First-principles data

DFT-HSE06 gives a nanosheet of magnesium zinc chloride (MgZnCl4) [P2/m, #10] (number of layers: 2) a computed bandgap energy of 6.03 eV.
DFT-PBEsol gives a (11-20) slab of potassium magnesium arsenide (KMgAs) [P6_3mc, #186] (slab thickness = 6.7 Å) a computed bandgap energy of 0.75 eV.
As measured, bulk CuGaSe2 (chalcopyrite, I-42d) has a band gap of 1.67 eV. DFT-HSE06 gives the (110) chalcopyrite CGSe surface (slab thickness = 7.9 Å) a computed bandgap energy of 2.14 eV.
DFT-PBEsol predicts that the (010) intermetallic CoNiCu surface [Imm2, #44] (slab thickness = 8.8 Å) has a computed bandgap energy of 0.00 eV.
rVV10 gives a (110) slab of hafnium zirconium nitride (HfZrN2) [P4/mmm, #123] (slab thickness = 6.8 Å) a computed bandgap energy of 0.00 eV.
Measurements on LiNbO3 (R3c) find a band gap of 4.0 eV (approximate). PW91 predicts that rhombohedral lithium metaniobate [R3c, #161] has a computed bandgap energy of 3.63 eV.
DFT-PBE predicts that a (311)-oriented film of aluminium (thickness ~11 Å, Ag replacing the outermost Al atoms) has a computed bandgap energy of 0.00 eV.
Measurements on GaP (F-43m) find a band gap of 2.26 eV (300 K). GW (G₀W₀@PBE) gives cubic gallium monophosphide a computed bandgap energy of 2.08 eV.
HSE06@PBE predicts that a (010) slab of strontium calcium zinc phosphide (SrCaZn4P4) [C2/m, #12] (slab thickness = 4.0 Å) has a computed bandgap energy of 2.34 eV.
DFT-PBE gives Sn6SiGe3 [Pm, #6] a computed bandgap energy of 0.00 eV.
In experiments on TiTe2 (P-3m1), the band gap is 0 eV (metallic, no gap). optB88-vdW predicts that TiTe2 [C2/m] has a computed bandgap energy of 0.00 eV.
DFT-HSE06 predicts that mohite (dicopper tin trisulfide) has a computed bandgap energy of 0.58 eV.
In the lab, SnO2 (rutile, P42/mnm) shows a band gap of 3.7 eV. DFT-r2SCAN gives tin(IV) oxide [P3_121, #152] a computed bandgap energy of 2.33 eV.
DFT-HSE06 predicts that CuPt-ordered In2PAs [R3m] has a computed bandgap energy of 0.87 eV.
DFT-r2SCAN gives a (010) slab of mercury zinc telluride (Hg2ZnTe3) [Imm2, #44] (slab thickness = 6.7 Å) a computed bandgap energy of 1.30 eV.
DFT-PBE predicts that the (001) TiGe2O6 surface [C2, #5] (slab thickness = 11.7 Å) has a computed bandgap energy of 3.57 eV.
BLYP predicts that the (11-20) surface of InGa2AsSb2 [P3m1] (8.8 Å film) has a computed bandgap energy of 0.74 eV.
r2SCAN+rVV10 predicts that a nanosheet of magnesium cadmium chloride (MgCdCl4) [C2/m, #12] (1 ML) has a computed bandgap energy of 4.90 eV.
DFT-r2SCAN predicts that GeSb2Se2Te2 [R-3m, #166] has a computed bandgap energy of 0.00 eV.
HSE06@PBE gives zinc-blende GeC [F-43m] a computed bandgap energy of 2.41 eV.
As measured, bulk CrTe (B8_1 (NiAs type), P63/mmc) has a band gap of 0 eV (metallic, no gap). DFT-PBE predicts that the (11-20) NiAs-type chromium(II) telluride surface [P6_3/mmc, #194] (slab thickness = 6.1 Å) has a computed bandgap energy of 0.00 eV.
Measurements on bulk Rh2P (C1, Fm-3m) find a band gap of 0 eV (a metal, no gap). DFT-PBEsol gives the (111) dirhodium phosphide surface [Fm-3m, #225] (slab thickness = 12.7 Å) a computed bandgap energy of 0.00 eV.
DFT-HSE06 predicts that a nanosheet of ZrTiSn2S4Se4 has a computed bandgap energy of 0.25 eV.
In experiments on bulk ZrO2 (P21/c), the band gap is 5.5 eV. DFT-PBE predicts that a (010) slab of baddeleyite (zirconium(IV) oxide) (slab thickness = 10.4 Å) has a computed bandgap energy of 2.15 eV.
Experiment gives TeI (P-1) a band gap of 1.3 eV (α, single crystal, electrical conductivity vs temperature). PBE+D3(BJ) gives α-TeI [P-1] a computed bandgap energy of 0.54 eV.
vdW-DF2 gives a nanosheet of niobium molybdenum selenide (NbMoSe4) [Pmmn, #59] (number of layers: 4) a computed bandgap energy of 0.00 eV.
HSE06@PBE gives the (10-10) surface of PbZnSSe [P63mc] (6.8 Å film) a computed bandgap energy of 2.73 eV.
DFT-PBEsol predicts that the (110) zinc-blende hafnium(IV) carbide surface [F-43m, #216] (slab thickness = 7.1 Å) has a computed bandgap energy of 0.33 eV.
In experiments on In2S3 (γ, P-3m1), the optical gap is 1.44 eV (300 K, Sb-doped, absorption). HSE06@PBE gives a sheet of γ-In2S3 [P-3m1] (2 layers) a computed bandgap energy of 1.59 eV.
As measured, CdTe (P63mc) has a band gap of 1.47 eV (film, UV-Vis absorption). HSE06@PBE gives the (11-20) hexagonal cadmium(II) telluride surface (slab thickness = 4.6 Å) a computed bandgap energy of 2.97 eV.
HSEsol predicts that barium zirconium titanium oxide (Ba4Zr3TiO12) [Im-3m, #229] has a computed bandgap energy of 4.12 eV.
When NaYS2 (R-3m) is measured, the band gap is 4.01 eV (doped, band edge in photoluminescence excitation). DFT-PBEsol gives the (11-20) sodium yttrium sulfide surface [R-3m, #166] (slab thickness = 7.9 Å) a computed bandgap energy of 2.39 eV.